Calculated properties

Hg(Rb)^0 in monoclinic Rb2PdHg2Cl8 (C2/m) (26-atom cell) was studied in DD-RSH-CAM, where its computed max. energy gap near E_F equals 2.774 eV, its computed energy of the lowest unoccupied state relative to the highest occupied state equals 2.774 eV, its total spin magnetic moment of the cell equals 1 μ_B and its maximum local spin moment equals 0.500 μ_B.
Within DD-r²SCANH, portlandite CaH2O2 is found to have a computed max. energy gap near E_F of 8.342 eV and a computed energy of the lowest unoccupied state relative to the highest occupied state of 8.342 eV.
Within HSE, hexagonal MnBr2 (P6_3mc) is found to have a computed max. energy gap near E_F of 4.012 eV, a computed energy of the lowest unoccupied state relative to the highest occupied state of 4.012 eV and a maximum local spin moment of 4.567 μ_B. In the lab, MnBr2 (CdI2 type, P-3m1) shows an ordered moment of 5 μB (for Mn). In the lab, MnBr2 (P-3m1) shows a band gap of 4.4 eV (film, 1 layer, 1.7 K, scanning tunnelling spectroscopy).
Within HSE, Ni(S) (site 3 of 3) in monoclinic HfS3 (P2_1/m) (16.7% Ni) is found to have a computed max. energy gap near E_F of 0.782 eV and a computed energy of the lowest unoccupied state relative to the highest occupied state of 0.782 eV. In experiments on undoped HfS3 (monoclinic P2_1/m, P21/m), the band gap is 2.45 eV (single crystal, UV-VIS absorption).
orthorhombic Ga3Al2P4Sb (Imm2) was studied in HSE, where its computed max. energy gap near E_F equals 1.459 eV and its computed energy of the lowest unoccupied state relative to the highest occupied state equals 1.459 eV.
P(Se) (site 7 of 8) in trigonal HfZrSn2Se8 (P3m1) (1 in 32) was studied in r²SCAN+D3(BJ), where its computed max. energy gap near E_F equals 0.223 eV and its computed energy of the lowest unoccupied state relative to the highest occupied state equals 0.000 eV.
GaAl5As5Sb (P3m1) was studied in DD-RSH-CAM, where its computed max. energy gap near E_F equals 1.096 eV and its computed energy of the lowest unoccupied state relative to the highest occupied state equals 1.096 eV.
O(i)^0 in orthorhombic K2Ag2TiS4 (C222) (36-atom cell) was studied in DD-RSH-CAM, where its computed max. energy gap near E_F equals 3.395 eV and its computed energy of the lowest unoccupied state relative to the highest occupied state equals 3.395 eV.
Within GFN1-xTB (tight binding), As substituting for Ge (next to 1 Ge and 3 Si) in SiGe (P21/m) (6.25% As) is found to have a computed max. energy gap near E_F of 0.289 eV and a computed energy of the lowest unoccupied state relative to the highest occupied state of 0.000 eV. Experimentally, Si0.5Ge0.5 (alloy, amorphous) has an optical gap of 1.45 eV (film, hydrogenated a-Si,Ge:H, about 50 at.% Ge, glow discharge, Tauc plot).
Within GGA-PBEsol, V(H)^0 (site 2 of 3) in triclinic RbHSeO4 (P1) (42-atom cell) is found to have a computed max. energy gap near E_F of 3.345 eV and a computed energy of the lowest unoccupied state relative to the highest occupied state of 0.529 eV.
Within HSE, As(In)^0 in trigonal InAlAsSb (P3m1) (36-atom cell) is found to have a computed max. energy gap near E_F of 0.507 eV and a computed energy of the lowest unoccupied state relative to the highest occupied state of 0.507 eV.
B(C) (site 2 of 2) in monoclinic Rb2PtC4N4 (C2/c) (1 in 16) was studied in WC, where its computed max. energy gap near E_F equals 2.379 eV and its computed energy of the lowest unoccupied state relative to the highest occupied state equals 0.100 eV.